We ran LDA on Sn replacing Ga (Sn_Ga) in Ga1 In1 O4 Zn1 (R3m, #160) (1/4 substitution) and found that its calculated widest gap near the Fermi level is 0.918 eV and its calculated gap between filled and empty levels is 0.000 eV. Measurements on undoped Ga1 In1 O4 Zn1 (R-3m) find a band gap of 3.27 eV (powder, optical gap).